Ba2CaWS6 (I4/m), -3% biaxial strain in the (001) plane by HSE06@PBE (remark: doubtful: the step to a band edge, which was taken from another method's bands, may not hold here) → calculated bandgap 1.0 eV
monoclinic Sc2S3 (scandium sesquisulfide) (C2/m) by PBE0 → calculated direct band gap 3.272 eV [lab value: Sc2S3 (Fddd): band gap = 2.8 eV]
NaI (Fm-3m), +1.6% biaxial strain in the (110) plane by HSE06@PBE → calculated bandgap 4.5 eV [lab value: unstrained NaI (Fm-3m): band gap = 5.8 eV]
CsCl-type caesium auride, -2.4% axial strain in the [001] direction by PBE+D4 → calculated direct band gap 1.512 eV
WMoCo6 (P-6m2), at 2.5 GPa by PET-OMat-S (machine-learned potential) → cell volume per atom 11 A^3/atom
tetragonal ordered Sc0.5Ga0.5N (P-4m2), +4.5% axial strain in the [100] direction by DFT (LDA) → calculated direct band gap 2.741 eV
calcite-type vanadium(III) borate (R-3c), magnetic ordering: ferromagnetic by WC → net spin moment 0.4 μB per atom [lab value: VBO3 (R-3c): saturation moment per atom = 0.362 μB (single crystal, static magnetisation)]
In2Ga2NSb3 (R3m) by DFT-PBE → mass per unit volume 5.426 g/cm³, mean nearest-neighbor separation 2.520 Å, lattice constant a 4.304 Å, c 42.83 Å, average of the 4 shortest interatomic distances from the N site 2.372 Å